First-principles data

Within r²SCAN+rVV10, BaCd₃Ga [I4mm, no. 107] is found to have an atomic volume of 26.1 A^3/atom.
Ti₂CuIn [P4/mmm, no. 123] was studied in r²SCAN+rVV10, where its bulk modulus equals 118 GPa.
ScPd₂Sn₂ [Pmmn, no. 59] was studied in r²SCAN+rVV10, where its modulus of rigidity equals 32 GPa and its modulus of elasticity in tension equals 88 GPa.
Within r2SCAN, Hf₃Zr₅N₂ [Ibam, no. 72] is found to have an atomic volume of 18.8 A^3/atom.
Within HSE06, CaNb₂O₆ [Fm3̄m, no. 225] is found to have a calculated smallest direct gap of 2.88 eV and a calculated E_g (with SOC) of 2.84 eV.
Within r2SCAN, NbBO₄ [I4₁/amd, no. 141] is found to have a Fröhlich electron–LO-phonon coupling constant α for the conduction band of 3.54, a hole Fröhlich coupling constant α of 2.08, a binding energy of the large hole polaron of 209.7 meV, an effective mass of the large hole polaron of 2.983 m0, a high-frequency dielectric constant ε_∞ used in the polaron model of 5.46 and a total (electronic + ionic) dielectric constant used for polaron modeling of 16.8.
the LaGdO₂(101̄7) surface [R3̄m, no. 166] was studied in r2SCAN, where its work function Φ equals 2.58 eV.
Within r²SCAN+rVV10, CsCl-type MgRh [Pm-3m] is found to have an atomic volume of 14.6 A^3/atom. In experiments on it, the volume is 14.88 Å³/atom (diffraction).
Within r2SCAN, the Sr₂FeN₂(100) surface [P1̄, no. 2] (remark: may be polar) is found to have a surface energy γ of 0.79 J m⁻².
SrIrGe₃ [I4mm, no. 107] was studied in r2SCAN, where its total magnetic moment per atom equals 0.00 Bohr magnetons per atom.
Zr₂MoPd [Fm3̄m, no. 225] was studied in r²SCAN+rVV10, where its calculated energy band gap equals 0.00 eV.
CuNiCr₂O₈ [C2/m, no. 12] was studied in r²SCAN+U+rVV10, where its heat of formation equals -1.44 eV per atom.
Within r²SCAN+rVV10, the Cs₆OCl₄(112̄0) surface [R3̄c, no. 167] is found to have a surface energy γ of 0.21 J m⁻².
Within band alignment (HSE06, as a correction to r²SCAN+rVV10), the Be₂Ge₂AsP₃(111̄) surface [C2, no. 5] is found to have a HSE06 limiting driving force for water splitting at pH 7 on the most stable surface of -0.13 eV.
Within r²SCAN+U, Ni₇MnTa₁₆O₄₈ [C2/m, no. 12] is found to have a heat of formation of -2.82 eV per atom.
Within r2SCAN, ZrTi₁₅N₁₆ [Im3̄m, no. 229] is found to have an atomic volume of 9.7 A^3/atom.